Computed values

According to HSE06, tetragonal InTe (I4/mcm, #140) has a calculated energy gap of 0.14 eV. In the lab, it shows a band gap of 0.22 eV (polycrystal, optical absorption). According to r2SCAN, K2Ta2WO9 (P3m1) has a ρ of 6.96 g cm⁻³ and an energy above the lowest-energy combination of other phases of 40 meV atom⁻¹. According to r2SCAN, BCl3H4Li4 (Cmc21, #36) has a highest piezoelectric coupling k² for thickness-longitudinal vibration of 5.2 %, a highest longitudinal piezoelectric stress constant of 0.32 C/m2, a largest thin-film transverse piezoelectric coefficient e31,f of 0.37 C/m2, a largest ratio of the squared effective piezoelectric coefficient e31,f to the absolute permittivity of 2.4 GPa, a dh of 1.3 pC/N and a lowest principal piezoelectric d coefficient (E ∥ polar axis) of -8.5 pC/N. According to PBE, Y2Pd6B (P4/mmm) (compare: structure) has an equilibrium volume V0 (GGA-PBE) of 16.64 Å³/atom and a formation energy (DFT-PBE) of -0.790 eV/atom. According to r2SCAN, B2MgS4 (I-4, #82) (remark: without LO-TO splitting) has a top zone-centre optical mode of 693 cm^-1. At the a calculation of effective masses (r²SCAN on HSE06's structure, without spin-orbit coupling) level, orthorhombic Ca2Si (Pnma, #62) shows an absolute VBM offset between spin channels of 0.00 eV and a larger of the average electron and hole effective masses in r2SCAN of 0.57 m_e. At the r2SCAN level, Hf6SbTe (C2, #5) shows a net magnetization of 0.00 μB per atom. According to r2SCAN, Hg2Na2Sm3Tl2 (I4/mmm, #139) (remark: 4f moments left out; the magnetic order is undecided) has a net magnetization of 0.12 μB per atom. According to r2SCAN, B2HfO6Pb (R-3, #148) has a cell volume per atom of 12.3 Å³/atom. According to the Wannier-Mott model (on r²SCAN's masses and permittivity), CsK2P (Fm-3m) has an exciton Bohr radius (Wannier-Mott model) of 11.0 Å and an excitonic binding energy EB from the Mott–Wannier model of 0.112 eV. At the r2SCAN level, GeO2 (I-42d, #122) shows an E_form of -1.75 eV/atom. Measurements on GeO2 (phase not stated) find a formation enthalpy of -580 kJ/mol (298 K). At the HSE06 with spin-orbit coupling level, YAgCdP2 (P3m1) shows a calculated energy gap of 1.12 eV. According to PBEsol, NiTe (R3m, #160) has a phonon-limited resistivity along the most conductive direction at 300 K of 13.03 μΩ-cm, a ρ_max/ρ_min over crystal directions of 3.24, a phonon contribution to the electrical resistivity at 77 K (Ziman formula) of 4.22 μΩ-cm, a temperature coefficient of the phonon-limited resistivity at 300 K of 0.36 % per K, a τ_Drude(300 K) of 14.0 fs and a plasma frequency (PBEsol) of 3.80 eV. At the r²SCAN+rVV10 level, BaO3Po (P21/m, #11) shows an E_form of -1.98 eV/atom. At the rev-vdW-DF2 level, Bi4I2NaSr3 (I4/mmm, #139) shows a ρ of 6.78 g cm⁻³, an energy above the lowest-energy combination of other phases of 58 meV atom⁻¹ and a N(EF) of 0.26 per eV per atom. According to Boltzmann equation in PET-MAD, on a structure that the potential relaxed and DFT didn't, O4SbY (P2/c, #13) (temperature: 300, grain: 20) has an orientationally averaged κph at T = 300 K from the BTE with MLIP force constants of 6.91 W m⁻¹ K⁻¹, a κL along the highest-κL direction (BTE, MLIP, 300 K) of 7.76 W m⁻¹ K⁻¹, a lowest directional lattice thermal conductivity at 300 K from the Boltzmann transport equation with a machine-learning interatomic potential of 5.39 W m⁻¹ K⁻¹, a highest-to-lowest directional ratio of lattice thermal conductivity κl at 300 K obtained by solving the BTE with a machine learning potential (MLP) of 1.44, a mean phonon thermal conductivity κph at 300 K for isotopically pure material (Boltzmann transport, machine-learned force field) of 6.92 W m⁻¹ K⁻¹ and a phonon ⟨Γ/ω⟩ at 300 K (MLIP, BTE) of 1.6 %.